DFT results

With WC, we obtain for V2WNb2C5 (R-3m) a density of states within about 0.2 eV of the Fermi level of 0.515 states/eV per atom.

With GGA-PBEsol, we obtain for cubic Laves phase ScNi2 a density of states within about 0.2 eV of the Fermi level of 0.715 states/eV per atom.

With GGA-PBE, we obtain for ordered CdS0.5Se0.5 (R3m, rhombohedral) (+0.5% (0001) biaxial strain) a lattice constant a of 4.309 Å, a lattice constant c of 83.79 Å, a density of 4.966 g/cm³, a mean distance to the nearest neighbour of 2.611 Å, a shortest distance from Cd to its first shell of neighbours of 2.569 Å and a longest distance from Cd to its first shell of neighbours of 2.685 Å.

With GGA-PBE, we obtain for Li3SbNi2O6 (C2/c) (-0.75% biaxial strain in the (100) plane) a volume of 9.8 Å³/atom. Measurements on unstrained Li3SbNi2O6 (C2/m) find a volume of 9.40 Å³/atom (298 K, diffraction).

With r²SCAN, we obtain for TiFe3O6 (R3, rhombohedral) a density of states within about 0.2 eV of the Fermi level of 0.367 states/eV per atom, a spin polarisation near the Fermi level of -28.82 % and a largest spin moment on one atom of 3.945 μB.

Calculations on Mg2CuZnO4 (P4mm) with MACE-MPA-0 (machine-learned potential) (remark: without LO-TO splitting) yield a highest zone-center phonon frequency of 506 cm-1.

With r²SCAN, we obtain for cubic ScN (remark: without LO-TO splitting) a highest zone-center phonon frequency of 306 cm-1. In the lab, ScN (Fm-3m) shows a highest zone-centre phonon of 340.7 cm⁻¹ (film, spectroscopic ellipsometry).

With GGA-PBE, we obtain for ordered In1.5Al0.5O3 (R3, rhombohedral) (+2.4% (10-10) biaxial strain) a lattice constant c of 14.61 Å, a density of 6.302 g/cm³, a mean distance to the nearest neighbour of 2.029 Å, a shortest distance from O to its first shell of neighbours of 1.930 Å, a longest distance from O to its first shell of neighbours of 2.389 Å and a strain normal to the (10-10) plane of -1.857 %.

With r²SCAN, we obtain for ordered ScGa0.5Al0.5O3 (Cm, monoclinic) (using the In2GaAlO6 cell parameters) a mean distance to the nearest neighbour of 1.920 Å and a mean distance from the Sc site to its first shell of neighbours of 2.149 Å.

Calculations on 3C-SiC (-2% (001) biaxial strain) with GFN1-xTB (tight binding) yield a volume of 11.0 Å³/atom. In experiments on unstrained SiC (F-43m), the volume is 10.35 Å³/atom (diffraction).

With MACE-MPA-0 (machine-learned potential), we obtain for LiPbBi (F-43m, cubic) a volume of 34.0 Å³/atom.

Calculations on a nanosheet of ordered Sn0.5Ge0.5Se (+1% uniaxial strain along the shortest lattice vector) with HSE (remark: doubtful) yield an electron affinity of 3.53 eV.